First-principles data

Formula, Space group, Case, Functional, Remark, Result, expt.
In2Ag3Bi2, #12, -, DFT-LDA, -, density of states within about 0.2 eV of the Fermi level 0.346 states/eV per atom, -
γ-Ge3N4, #227, -, GLLB-SC, doubtful, hole mass (harmonic mean over directions) 0.921 m_e, -
Al5P2As3, R3m, -, MACE-MPA-0+D3(BJ) (machine-learned potential), without LO-TO splitting, highest zone-center phonon 436 cm-1, -
Ga6P5As, #156, -, HSE06@PBE, -, calculated band gap 1.7 eV, -
ScInN2, #123, -, PBE0, -, calculated band gap 2.1 eV, -
In4AsN3, P-43m, +1.5% uniaxial strain along [111], GGA-PBE, -, volume 19 Å³/atom, -
SnHgS2, R-3m, -, DFT-LDA, -, lowest optical phonon at the zone centre (negative if imaginary) 81.36 cm⁻¹, -
ZrMoP, P-62m, +1.6% biaxial strain in the (0001) plane, GGA-PBE, -, calculated band gap 0.0 eV, -
ErNbMo2, #10, using the ZrNbMo2 cell parameters, GGA-PBEsol, doubtful, mean Fermi velocity 2.236 10⁵ m/s, -
fluorite-type CoSi2, Fm-3m, +0.5% biaxial strain in the (001) plane, GGA-PBEsol, -, density 5.039 g/cm³; mean distance to the nearest neighbour 2.310 Å; shortest distance from Co to its first shell of neighbours 2.310 Å; longest distance from Co to its first shell of neighbours 2.310 Å; strain normal to the (001) plane -0.587 %, "unstrained CoSi2 (fluorite, Fm-3m): density 4.94 g/cm³ (pycnometry)"
NiFe, Pm-3m, -, PW91, -, density of states within about 0.2 eV of the Fermi level 1.554 states/eV per atom; mean Fermi velocity 2.737 10⁵ m/s; spin polarisation near the Fermi level -78.91 %; largest spin moment on one atom 2.804 μB, "NiFe (alloy, Fm-3m): ordered moment 2.6 μB (for Fe, neutron diffuse scattering)"
Mg2CdZnO4, #123, "(110) biaxial strain, ε = +2%", GGA-PBE, -, calculated band gap 0.2 eV, -
PdNi2, P-3m1, -, GGA-PBEsol, -, bulk modulus 212 GPa, -
YSc4GaN6, #99, at p = 3 GPa, GGA-PBEsol, -, change in volume -1.542 %, -
Pb2CGe, #160, using the Sn2CGe cell parameters, GGA-PBEsol, -, density of states within about 0.2 eV of the Fermi level 0.212 states/eV per atom; mean Fermi velocity 5.526 10⁵ m/s, -
GeSi5C5Sn, #146, -, MS2, -, volume 13 Å³/atom, -